Calculated properties

Q: What does HISS give for ordered In0.6Al0.4P0.8As0.2(010) (Imm2) (8.1 Å film)?
A: The calculated lowest direct bandgap is 2.472 eV.

Task: estimate the r²SCAN result for TiP2O6F2 (P-3m1).
Answer: calculated lowest direct bandgap 2.878 eV

Task: estimate the HSE result for a (100)-oriented surface of strontium technetium oxide SrTcO3 (C2/m) (12.2 Å film).
Answer: calculated lowest direct bandgap 1.669 eV

Q: What does HSE give for Sr2ScO3Cl(100) (P4/nmm) (10.2 Å film)?
A: The calculated lowest direct bandgap is 4.232 eV.

Q: What does GGA-PBEsol give for a (110)-oriented surface of strontium yttrium telluride SrY2Te4 (Cmcm) (8.3 Å film)?
A: The calculated lowest direct bandgap is 1.671 eV.

Task: estimate the TPSS result for B1 silver(I) chloride(001) (13.6 Å film).
Answer: calculated lowest direct bandgap 2.423 eV
As measured, bulk AgCl (Fm-3m) has a smallest direct gap of 5.1 eV (roughly, at an unstated temperature, from the absorption edge).

Q: What does HSE give for ordered In0.4Al0.6P(11-20) (R3m) (8.0 Å film)?
A: The calculated lowest direct bandgap is 2.317 eV.

Q: What does SCAN+rVV10 give for intermetallic CsSrBi(101) (P4/nmm) (9.6 Å film)?
A: The calculated lowest direct bandgap is 0.995 eV.

Task: estimate the r²SCAN result for BaCuSeF(100) (P4/nmm) (8.3 Å film).
Answer: calculated lowest direct bandgap 1.895 eV
In experiments on BaCuSeF (P4/nmm), the band gap is 3.0 eV (298 K, bulk, undoped).

Q: What does MS0 give for a 2D form of ordered GaTe0.5Se0.5 (C2/m) (1 layer)?
A: The calculated lowest direct bandgap is 1.883 eV.
In experiments on GaTe0.5Se0.5 (alloy, monoclinic, C2/m), the band gap is 1.8 eV (nanostructure, photoluminescence).

Task: estimate the GGA-PBEsol result for a (010)-oriented surface of potassium gold selenide KAuSe (Cmcm) (12.2 Å film).
Answer: calculated lowest direct bandgap 1.840 eV

Task: estimate the GAM result for the (11-20) surface of CaCuSb (P63/mmc) (8.8 Å film).
Answer: calculated lowest direct bandgap 0.665 eV

Task: estimate the HSE result for CdZnO2 (Pna21).
Answer: calculated lowest direct bandgap 1.613 eV

Q: What does HISS give for InGa4NAs4(11-20) (R3m) (7.8 Å film)?
A: The calculated lowest direct bandgap is 1.867 eV.

Q: What does HSE give for ordered Hg0.75Zn0.25Te(100) (I-42m) (12.8 Å film)?
A: The calculated lowest direct bandgap is 1.639 eV.

Task: estimate the GGA-PBEsol result for ordered Rb0.4Na0.6Br (C2/m).
Answer: calculated lowest direct bandgap 3.884 eV

Q: What does DFT-LDA give for a (11-20)-oriented surface of yttrium scandium nitride Y2ScN3 (P-3m1) (8.4 Å film) (remark: doubtful: the gap is so narrow that the bands may be crossed or inverted)?
A: The calculated lowest direct bandgap is 0.111 eV.

Q: What does HSEsol give for a (100)-oriented surface of cesium lead chloride CsPb2Cl5 (Immm) (8.7 Å film)?
A: The calculated lowest direct bandgap is 4.377 eV.

Task: estimate the HISS result for the (010) surface of Pb4O2SBr2 (C2/m) (6.1 Å film).
Answer: calculated lowest direct bandgap 2.467 eV

Task: estimate the HSE result for the (010) surface of Sc2S2Te (Immm) (10.1 Å film).
Answer: calculated lowest direct bandgap 2.232 eV

Q: What does GGA-PBEsol give for In4AlP5 (I-4m2)?
A: The calculated lowest direct bandgap is 0.958 eV.
In the lab, Al0.2In0.8P (P63mc) shows a band gap of 1.8 eV (nanostructure, 300 K, broad cathodoluminescence peak assigned to the shell).

Q: What does HSE give for the lithium cerium nitride Li2CeN2 (P-3m1)?
A: The calculated lowest direct bandgap is 2.854 eV.

Q: What does HSE give for ordered InP0.2As0.4Sb0.4(100) (I-4m2) (6.6 Å film)?
A: The calculated lowest direct bandgap is 1.140 eV.

Q: What does HISS+SOC give for RbBS2(11-20) (R-3c) (7.9 Å film)?
A: The calculated lowest direct bandgap is 4.146 eV.

Q: What does HSE12s give for BeZnS2 (Pmn21)?
A: The calculated lowest direct bandgap is 3.923 eV.

Q: What does HSE give for a (100)-oriented surface of indium aluminum nitride In2AlN3 (I-4m2) (10.1 Å film)?
A: The calculated lowest direct bandgap is 1.630 eV.

Task: estimate the r2SCAN+rVV10 result for a (001)-oriented surface of magnesium niobium sulfide MgNb2S4 (Pnnm) (6.7 Å film) (remark: doubtful: the gap is so narrow that the bands may be crossed or inverted).
Answer: calculated lowest direct bandgap 0.142 eV

Q: What does GGA-PBEsol give for a (100)-oriented surface of cesium gold hydride Cs2AuH5 (I4mm) (9.3 Å film)?
A: The calculated lowest direct bandgap is 1.404 eV.

Q: What does r²SCAN give for a (100)-oriented surface of calcium copper oxide CaCu2O3 (Pmmn) (4.1 Å film)?
A: The calculated lowest direct bandgap is 0.399 eV.

Task: estimate the r²SCAN result for ScSbTe3(010) (Pnma) (8.4 Å film).
Answer: calculated lowest direct bandgap 0.997 eV

Task: estimate the HSE result for a (010)-oriented surface of strontium nitride SrN6 (Fddd) (11.5 Å film).
Answer: calculated lowest direct bandgap 4.937 eV

Task: estimate the DFT-LDA result for a (100)-oriented surface of strontium gold phosphide SrAuP (Cmc21) (12.0 Å film).
Answer: calculated lowest direct bandgap 0.502 eV